DFT results

Pt3Mn4 (R3)
functional: PET-OMat-S (machine-learned potential)
remark: not the ground state
VRH shear modulus G: 55.03 GPa
modulus of elasticity (Hill average): 153.7 GPa
stiffness matrix element C11: 338.3 GPa
stiffness matrix element C12: 227.0 GPa
stiffness matrix element C13: 181.0 GPa
stiffness matrix element C33: 370.8 GPa

K2NaSbO4 (I-4)
functional: r2SCAN
calculated direct gap Eg,dir: 3.562 eV

C18H19I2FeN6O3S2 (Cc)
functional: HSE06
remark: doubtful: it includes the strain energy of another functional's geometry
formation energy from the elements: -0.14 eV atom⁻¹

Nb2W2S5Se3 (P3m1), at 3 GPa
functional: r²SCAN+rVV10
average DOS within approximately ±0.4 eV of the Fermi level: 0.428 states/eV per atom

hexaindium heptasulfide (P2_1/m), biaxially strained by -0.75% in the (010) plane
functional: HSE06
calculated direct gap Eg,dir: 0.747 eV
experimental value: unstrained In6S7 (P21/m): band gap = 0.64 eV (single crystal, electrical conductivity and Hall coefficient against temperature)

Cs2MnF6 (P-3m1), +2% biaxial strain in the (0001) plane
functional: mBEEF
V/N: 19.2 Å³/atom

Co2Fe5NiPt2 (P4mm)
functional: r2SCAN
average DOS within approximately ±0.2 eV of the Fermi level: 0.616 states/eV per atom
DOS spin polarization near EF: -57.55 %
maximum site-projected spin moment: 3.191 Bohr magnetons

AgCu2F4 (P-42m), P = 1 GPa
functional: r2SCAN
calculated bandgap energy: 0.00 eV

Co10CuPd (Cm)
functional: MS-B86bl
average DOS within approximately ±0.4 eV of the Fermi level: 0.829 states/eV per atom
DOS spin polarization near EF: -65.56 %
maximum site-projected spin moment: 1.834 Bohr magnetons

CaCoGa4Ni2 (R-3m)
functional: MACE-MPA-0 (machine-learned potential)
remark: without LO-TO splitting
highest phonon wavenumber at q = 0 (without LO–TO splitting): 206 cm-1

Al11Ti5 (P4mm), +3.6% uniaxial deformation along [110], cell otherwise fixed
functional: HSEsol
calculated bandgap energy: 0.00 eV

Ga7N4P2Sb (R3m)
functional: LDA
average DOS within approximately ±0.4 eV of the Fermi level: 0.123 states/eV per atom

AlInMgSe4 (I-4)
functional: SevenNet-0 (machine-learned potential)
K0: 27 GPa

indium oxide (C2/m), biaxially strained by +1.5% in the (001) plane
functional: MACE-MPA-0 (machine-learned potential)
energy difference ΔE with respect to the unstrained lattice: 2.653 meV per atom
direction-averaged in-plane stress σip (positive for tension): 1.080 GPa

CaCu2Se2 (P-3m1)
functional: PET-OMAD-S (machine-learned potential)
formation energy from the elements: -0.85 eV atom⁻¹

Cu3In2 (Cmce)
functional: PET-OMAD-S (machine-learned potential)
Debye temperature from elastic constants: 243.8 K